Co2 Pt1 Si6 (Immm)
functional: DFT-PBEsol
longest Si–neighbour distance in the first coordination sphere: 2.966 Å

Al2 Ga1 N6 Sc3 (C2/m)
functional: DFT (r2SCAN)
calculated VBM–CBM gap: 1.19 eV

Ag1 In1 Sn1 (Cm), -1% biaxial strain in the (010) plane
functional: DFT-PBE
remark: doubtful
average electron speed at the Fermi level: 10.23 10⁵ m/s
energy relative to the unstrained structure: 1.142 meV/atom

Au1 Cu1 Sn2 (P-6m2)
functional: PET-OMat-S (machine-learned potential)
remark: without LO-TO splitting
highest phonon wavenumber at q = 0 (without LO–TO splitting): 220 cm-1

bismuth oxyfluoride (R-3m), -3.6% biaxial strain in the (0001) plane
functional: DFT-PBEsol
energy relative to the unstrained structure: 22.70 meV/atom
average of the two in-plane principal stresses (tension taken as positive): -6.529 GPa

Ge2 S1 Se1, ultrathin sheet, +2% biaxial strain in its plane
functional: DFT-PBE
remark: doubtful
electron band mass: 0.22 mₑ

Sc2AlB3N6 (P-6)
functional: PET-OMAD-S+D3(BJ) (machine-learned potential)
remark: without LO-TO splitting
highest phonon wavenumber at q = 0 (without LO–TO splitting): 1332 cm-1

Pb1 S1 Se1 Sn1 (P4/mmm), +2% uniaxial strain along [110]
functional: DFT-PBE
calculated VBM–CBM gap: 0.00 eV

barium disilicide (I41/amd)
functional: CHGNet 0.3.0 (machine-learned potential)
atomic volume: 25.8 Å³/atom
expt.: BaSi2 (P-3m1): volume = 25.20 Å³/atom (diffraction)

Al1 In1 P2 (R3m)
functional: DFT-PBE
calculated direct gap E_g,dir: 1.197 eV
expt.: Al0.5In0.5P (alloy, F-43m): smallest direct gap = 2.69 eV (film, 5 K)

Nb1 S7 Se1 W3 (P3m1), +1.6% uniaxial strain along [11-20]
functional: r2SCAN+D3(BJ)
atomic volume: 18.8 Å³/atom

Mo1 Re1 S3 Te1 (P3m1)
functional: DFT (LDA)
electronic density of states near the Fermi level (within about 0.2 eV): 0.504 states/eV per atom

Cu7 O4 Tl1 (C2/m)
functional: DFT-PBEsol
electron band mass: 0.16 mₑ

B2 Ni13 Sc3 (P6/mmm)
functional: DFT-PBE
calculated E_g sampled on the k-grid (possibly larger than the full-zone gap, set to 0 when less than 0.1 eV): 0.00 eV

Ge3SiO8 (Immm), -1.2% uniaxial strain along [100]
functional: PET-OMat-S+D3(BJ) (machine-learned potential)
energy relative to the unstrained structure: 1.857 meV/atom
uniaxial stress (+ tensile, − compressive): -5.449 GPa

Bi3 Sn3 Th2 (R-3m), +1.5% uniaxial strain along [0001]
functional: PET-OMat-S (machine-learned potential)
energy relative to the unstrained structure: 1.436 meV/atom
uniaxial stress (+ tensile, − compressive): 1.062 GPa

Si7 Sn1 (P-43m), +1% biaxial strain in the (001) plane, other dimensions held
functional: DFT-PBE
nearest-neighbor distance averaged over all atoms: 2.431 Å
distance from tin to the closest atom in its first coordination shell: 2.562 Å
longest Sn–neighbour distance in the first coordination sphere: 2.562 Å

C2 Si1 Zr1 (P63mc)
functional: DFT-PBEsol
direction-averaged hole mass m_h (harmonic mean): 0.204 mₑ
G_H: 42.79 GPa
E_VRH: 118.2 GPa
elastic stiffness constant C11: 272.9 GPa
elastic stiffness constant C12: 97.71 GPa

MoPtSe4 (P-6m2)
functional: DFT (LDA)
electronic density of states near the Fermi level (within about 0.2 eV): 0.511 states/eV per atom

Pb1 Se1 Te2 Zn2 (Imm2)
functional: DFT (r2SCAN)
remark: doubtful
direction-averaged hole mass m_h (harmonic mean): 0.443 mₑ

Mo1 N2 V1 (P63/mmc), on the lattice of MnMoN2
functional: DFT (r2SCAN)
electronic density of states near the Fermi level (within about 0.2 eV): 0.411 states/eV per atom

Sn2ZrTiO6 (P4/mmm)
functional: DFT-PBEsol
remark: doubtful
electron band mass: 0.73 mₑ

L10 CuNi (P4/mmm), +3% uniaxial strain along [100], other dimensions held
functional: DFT-PBE
calculated VBM–CBM gap: 0.00 eV

MnCoAs (P4/nmm)
functional: DFT-PBEsol
largest on-site spin moment: 2.924 μB

Ge1 Pt1 W1 (Amm2)
functional: DFT-PBE
ρ: 15.51 g cm⁻³

Al1 Bi1 O3 (R3m)
functional: GLLB-SC
calculated VBM–CBM gap: 5.08 eV

boron nitride (Fm-3m)
functional: r2SCAN+rVV10
calculated VBM–CBM gap: 1.37 eV
expt.: BN (hexagonal, P63/mmc): band gap = 6.4 eV (approximate)

Ca1 Ge1 Sb2 Zn1 (P-6m2)
functional: TPSS
remark: doubtful: it includes the strain energy of another functional's geometry
enthalpy of formation: -0.25 eV/atom

Co2 Hf1 Pt2 (I4/mmm)
functional: DFT-PBEsol
net magnetization: 0.64 Bohr magnetons per atom

wurtzite cadmium sulfide (P63mc), +1% biaxial strain in the (0001) plane
functional: DFT-PBE
atomic volume: 26.2 Å³/atom
expt.: unstrained CdS (P63mc): volume = 25.12 Å³/atom (diffraction)

titanium dioxide (P3121), -2% biaxial strain in the (0001) plane
functional: DFT-PBEsol
energy relative to the unstrained structure: 1.793 meV/atom
average of the two in-plane principal stresses (tension taken as positive): -0.318 GPa

manganese titanate-II, -3% biaxial strain in the (0001) plane
functional: DFT (r2SCAN)
atomic volume: 10.3 Å³/atom
expt.: unstrained MnTiO3 (R-3): volume = 10.89 Å³/atom (diffraction)